Simulation summary

Formula, Symmetry, Case, experiment, Theory, Remark, Result
ZnMg5S3Se3, R3, -, -, HSE06, -, computed energy band gap 3.58 eV
NiAs-type NbS, -, -, volume 15.42 Å³/atom (diffraction), optB88-vdW, -, volume 15.8 Å3/atom
MgTe, Fm-3m, -, MgTe (F-43m): band gap 3.5 eV (quoted in the Experimental column of Table 1), HSE06, -, computed energy band gap 1.04 eV
Na2InNbO4, I-42m, -, -, HSE06, doubtful: it relaxed to a cell whose proportions differ from the given one's by over 8%; without LO-TO splitting, maximum zone-center phonon frequency (no LO-TO splitting) 826 1/cm
ordered BaSr0.5Ca3.5Cd, I4mm, -, -, r²SCAN, -, density 2.844 g/cm3; mean nearest-neighbour distance 3.675 Å; unit-cell parameter a 5.715 Å; lattice parameter c 31.02 Å; avg. NN distance at the Cd site (8 neighbors) 3.382 Å
Mg2ZnO3, P-6m2, -, -, GW (G₀W₀@r2SCAN), -, computed Eg (direct) 4.650 eV
W2VS4, C2/m, -, -, HSE06, -, computed energy band gap 0.00 eV
LuY2LaO6, P3m1, biaxially strained by -1% in the (0001) plane, -, MACE-MPA-0 (machine-learned potential), -, strain-induced change in total energy 2.212 meV atom⁻¹; mean in-plane stress σ∥ (positive = tensile) -2.539 GPa
BiAlSr2O6, I4/m, -, -, r²SCAN, doubtful, reciprocal of the direction-averaged inverse hole effective mass 1.276 mₑ
CaTaIr2Al, I-4m2, -, -, HSE06, -, volume 19.2 Å3/atom
AuBa2As, R-3m, -, -, PET-MAD-S 1.6+D3(BJ) (machine-learned potential), -, volume 36.7 Å3/atom
SnGe8C, R3m, -, -, GFN1-xTB (tight binding), -, volume 22.7 Å3/atom
PdPtNi2Te8, C2/m, -, -, PET-OMat-S (machine-learned potential), doubtful: it includes the strain energy of another functional's geometry, mixing enthalpy with respect to P2/m PtNiTe4 and P2/m PdNiTe4 1.402 meV atom⁻¹
TiAg2Li2S4, I-42m, -, -, r2SCAN+D3(BJ), -, volume 20.3 Å3/atom
CoAlLi2O4, P2/m, -, -, PET-OMat-S (machine-learned potential), -, lowest zone-center optical phonon frequency (negative if imaginary) 206.1 1/cm
SiMoO5, C2/c, -, -, SevenNet-0 (machine-learned potential), -, volume 13.2 Å3/atom
VNICl3, P-1, -, -, HSE06+D3(BJ), without LO-TO splitting, maximum zone-center phonon frequency (no LO-TO splitting) 1123 1/cm
In2LaRbCl6, R3, biaxially strained by +0.8% in the (10-10) plane, -, HSE06, -, computed Eg (direct) 4.581 eV
Al5Si, P-62m, -, -, revTPSS, -, enthalpy of formation 0.07 eV atom⁻¹
Cu2PtTi, I4/mmm, -, -, r²SCAN, -, enthalpy of formation -0.46 eV atom⁻¹
AlCuTi2, Pmmm, -, -, EAM (force field), doubtful: it relaxed to a cell whose proportions differ from the given one's by over 8%, B0 102 GPa
B3GaP4, P3m1, -, -, HISS+SOC, -, volume 13.4 Å3/atom
Mo2SiGe3, Amm2, -, -, HSE06, -, computed energy band gap 0.00 eV
Sc2HfN3, Immm, -, -, HSE06, -, enthalpy of formation -2.06 eV atom⁻¹